First-principles data

PBEsol, with HSE06's band energies run on CsNdO2 (P63/mmc), carriers: electrons finished: acoustic phonons' share of the electrons' resistance, to the nearest 5% = 0.00 %, electrons' density-of-states mass on HSE06's bands = 1.18 mₑ
r²SCAN+rVV10 run on tetragonal CuCdBeGaTe4 (No. 82) finished: shear modulus = 26 GPa, Young's modulus = 67 GPa
r²SCAN run on monoclinic ordered CdSe1.5S0.5 (No. 4) finished: volume = 24 Å³/atom
HSEsol run on orthorhombic MgTe3 (magnesium telluride) (No. 63) finished: volume = 32 Å³/atom
r²SCAN+rVV10 run on zinc-blende MnTe finished: volume = 31 Å³/atom; vs measured: MnTe (P63/mmc): volume = 25.25 Å³/atom (diffraction)
r²SCAN run on cubic CoAl2 intermetallic (No. 225), (110) facet, no spin finished: work function = 4.5 eV
HSE06 with spin-orbit coupling run on hexagonal ordered Sn0.5Si0.5 (No. 186) finished: calculated band gap = 0.6 eV
PBEsol run on tetragonal La4Sb3 (lanthanum antimonide) (No. 139) finished: net moment = 0.0 μB/atom
r²SCAN run on cubic NiAlGe (nickel aluminum germanide) (No. 216), (100) facet, no spin finished: work function = 4.3 eV
r²SCAN+rVV10 run on monoclinic Sc15Os5C19 (scandium osmium carbide) (No. 10) finished: shear modulus = 123 GPa, Young's modulus = 305 GPa
r²SCAN run on NaPdCu2ZnBi (Cm) finished: net moment = 0.0 μB/atom
AMSET without the carriers' screening of phonons (r²SCAN's bands fitted to HSE06's, with spin-orbit coupling) run on tetragonal Y2Bi4O8Te (No. 123), temperature: 900, bands: hse06, carriers: electrons, doping: 19 finished: Seebeck coefficient with 10¹⁹ electrons per cm³ at 900 K by AMSET = -274 μV/K, peak power factor with electrons at 900 K by AMSET = 2.6 μW/(cm K²), peak power factor with electrons at 900 K by AMSET along the best axis = 3.6 μW/(cm K²), ratio of the best axis's peak power factor with electrons at 900 K by AMSET to the worst axis's at that doping = 5.6, peak figure of merit with electrons at 900 K for an assumed lattice = 0.20
Boltzmann equation in PET-OMat, on a structure that the potential relaxed and DFT didn't run on monoclinic Ni2AsO4F (No. 9), temperature: 300 finished: mean lattice thermal conductivity at 300 K by the Boltzmann equation in a learned potential = 3.74 W/(m K), mean lattice thermal conductivity with one isotope of each element at 300 K by the Boltzmann equation in a learned potential = 3.75 W/(m K), mean width of the phonons, as a share of their frequency, at 300 K by the Boltzmann equation in a learned potential = 2.19 %, share of the lattice thermal conductivity that is tunnelling between modes at 300 K by the Boltzmann equation in a learned potential = 14.13 %, share of the heat-carrying phonons' scattering that is by four-phonon collisions at 300 K by the Boltzmann equation in a learned potential = 5.2 %, free path beyond which half of the heat is carried at 300 K by the Boltzmann equation in a learned potential = 33.2 nm
DD-RSH-CAM with spin-orbit coupling run on tetragonal TaOBr3 (No. 139) finished: calculated excess of the least direct gap over the band gap by DD-RSH-CAM = 0.00 eV
PBEsol run on tetragonal ScTi2Os3 intermetallic (No. 123), (101) facet finished: surface energy = 3.0 J/m2
r²SCAN with the gap of G0W0@r²SCAN, with independent particles run on rhombohedral Li2SnSe2Cl2 (No. 166), gap: G0W0, wavelength: 193, period: 100, width: 30, height: 150 finished: film's refractive index n at 193 nm = 1.88, film's extinction coefficient k at 193 nm = 1.32